DFT results

MoCu2Al [P4/mmm]; DFT-PBEsol; V/N 13 Å^3/atom
Mn3Ga [Pm-3m]; DFT (LDA); V/N 11 Å^3/atom
Ta4ReTe10 [Cm], +1% biaxial strain in the (001) plane; r²SCAN+rVV10; V/N 27 Å^3/atom
NiAu3In [I4mm]; DFT-r2SCAN; V/N 17 Å^3/atom
HfZrSiO6 [P3m1]; MACE-MPA-0 (machine-learned potential); V/N 10 Å^3/atom
TiSi3O8 [Cmmm]; DFT-PBEsol; V/N 8 Å^3/atom
NaNiTi2F11 [C2/m]; PBE+U; V/N 13 Å^3/atom
L12 Ni3In; DFT-r2SCAN; V/N 13 Å^3/atom
Hg3Cd3SSe5 [P3m1]; DFT-r2SCAN; V/N 29 Å^3/atom
Mo2RhNi [P4/mmm]; DFT-r2SCAN; V/N 14 Å^3/atom
LaYNi4Ga2 [P-6m2], +2.4% biaxial strain in the (0001) plane; DFT-r2SCAN; V/N 18 Å^3/atom
ZrGeO4 [Cmmm]; SevenNet-0+D3(BJ) (machine-learned potential); V/N 11 Å^3/atom [measured: ZrGeO4 (I41/a): volume = 10.41 Å³/atom (diffraction)]